Calculated properties

Q: What does DFT-r2SCAN give for magnesium metagermanate (MgGeO₃) [P2₁/m] (-3% strain applied along the [010] axis)?
A: The calculated band gap is 4.20 eV.
As measured, unstrained MgGeO3 (Pbca) has an optical gap of 5.68 eV (polycrystal, 295 K, diffuse reflectance).

Task: estimate the WC result for Na3TaSe4 [I-42m] (remark: doubtful: it includes the strain energy of another functional's geometry).
Answer: formation energy -0.90 eV/atom

Task: estimate the HSE12s result for Rh7Au [Fm-3m].
Answer: volume 13.9 Å³/atom

Q: What does DFT-PBEsol give for GaAlSTeSe [P1] (P1 order with 43% unlike pairs)?
A: The calculated band gap is 1.77 eV.

Task: estimate the r2SCAN-L result for hcp nickel (-1.5% strain applied along the [0001] axis).
Answer: calculated band gap 0.00 eV
As measured, unstrained Ni (Fm-3m) has a band gap of 0 eV (a metal, no gap).

Q: What does sX-LDA give for rubidium cadmium lead telluride (Rb₂CdPbTe₄) [P4/nbm] (remark: doubtful: it includes the strain energy of another functional's geometry)?
A: The energy relative to the I-42m order is 3.412 meV/atom.

Task: estimate the optB88-vdW result for intermetallic Pd₂Cu₁₃ [P1̄] (remark: doubtful: it includes the strain energy of another functional's geometry).
Answer: formation energy -0.04 eV/atom

Q: What does PBE0 give for manganese titanium chloride (MnTiCl₆) [R3̄]?
A: The calculated band gap is 3.50 eV.

Q: What does DFT-PBEsol give for Cs4AsI [P4/mmm] (P2/m order with 67% unlike pairs)?
A: The calculated band gap is 0.00 eV.

Q: What does r2SCAN+D3(BJ) give for TaSn₃SSe₇ [P3m1] (under biaxial strain of -0.5% in the (0001) plane)?
A: The strain normal to the (0001) plane is 0.327 %.

Task: estimate the DFT-r2SCAN result for TaNb2Mo3 [I4/mmm].
Answer: density of states within about 0.4 eV of the Fermi level 0.698 states/eV per atom

Task: estimate the AM05 result for NiRuF6 [P312] (-1% uniaxial strain along [1-100]).
Answer: density of states within about 0.2 eV of the Fermi level 0.589 states/eV per atom, spin polarisation near the Fermi level -99.60 % and largest spin moment on one atom 1.639 μB

Q: What does PET-OMAD-S (machine-learned potential) give for Sn₈Ge₃Pb₅ [Pm]?
A: The formation energy is 0.14 eV/atom.

Q: What does OFR2 give for yttrium zirconium nitride (YZr₂N₃) [I4/mmm]?
A: The density of states within about 0.2 eV of the Fermi level is 0.268 states/eV per atom.

Task: estimate the DFT (LDA) result for cadmium mercury selenide (CdHgSe₂) [I4̄2d].
Answer: formation energy -0.35 eV/atom

Q: What does PET-MAD-S 1.6 (machine-learned potential) give for Sc₄Te₃Se [Cmmm]?
A: The volume is 24.1 Å³/atom.

Q: What does DFT-r2SCAN give for intermetallic Hf₃NbRh₁₂ [Im3̄m] (external pressure of 2 GPa)?
A: The lattice constant a is 7.782 Å, the density is 13.13 g/cm³, the mean distance to the nearest neighbour is 2.737 Å, the shortest distance from Rh to its first shell of neighbours is 2.733 Å, the longest distance from Rh to its first shell of neighbours is 2.770 Å and the change in volume is -0.786 %.

Task: estimate the DFT-HSE06 result for Ca₃Al₃Sn₂SbO₁₄ [P321].
Answer: calculated band gap 4.46 eV

Q: What does DFT-r2SCAN give for Cu₄MnSi₂S₇ [C2]?
A: The magnetic moment is 0.36 μB/atom.

Task: estimate the GFN1-xTB (tight binding) result for germanium carbide (GeC) [R3̄m].
Answer: calculated band gap 1.33 eV

Task: estimate the DFT-HSE06 result for alpha-vanadia (remark: doubtful: it relaxed to a cell whose proportions differ from the given one's by over 8%).
Answer: calculated smallest direct gap 4.023 eV
When V2O5 (Pmmn) is measured, the smallest direct gap is 2.3 eV (powder, diffuse reflectance).

Task: estimate the vdW-DF-cx result for C₃H₉In [P4₂/n] (external pressure of 4.5 GPa).
Answer: calculated band gap 3.80 eV

Task: estimate the DFT-r2SCAN result for intermetallic MoIr₃Co₂ [C2/m].
Answer: density of states within about 0.2 eV of the Fermi level 0.845 states/eV per atom, spin polarisation near the Fermi level -37.76 % and largest spin moment on one atom 1.599 μB

Q: What does PET-OMat-S (machine-learned potential) give for intermetallic Au₄In₃Sn₃ [P3m1] (remark: without LO-TO splitting)?
A: The highest zone-center phonon is 129 cm-1.

Q: What does DFT-PBEsol give for WPb₃S₄Se₄ [R3m]?
A: The median energy of the optical transitions is 1.937 eV.

Task: estimate the PBEsol+D3(BJ) result for LiAgB₂S₄ [I4̄] (applied [110]–[001] shear of +3.38%).
Answer: electron effective mass 0.44 m_e

Q: What does DFT-HSE06 give for Sc2PSb [P63/mmc]?
A: The bulk modulus is 86 GPa.

Q: What does DFT-PBEsol give for Be₂Zn₃Se₃Te₂ [R3m] (external pressure of 1 GPa)?
A: The electron effective mass is 0.14 m_e.

Task: estimate the DFT-r2SCAN result for intermetallic Zr₃Cu [Pm3̄m].
Answer: volume 19.9 Å³/atom

Q: What does DFT-r2SCAN give for B20 RuGe [P213] (-0.75% uniaxial strain along [001])?
A: The energy relative to the unstrained cell is 0.384 meV/atom and the uniaxial stress, positive in tension is -1.110 GPa.

Q: What does DFT-r2SCAN give for intermetallic Cu₄Al₃ [C2/m]?
A: The volume is 12.8 Å³/atom.

Q: What does DFT-PBEsol give for MgCdZn4O6 [Cm]?
A: The electron effective mass is 0.15 m_e.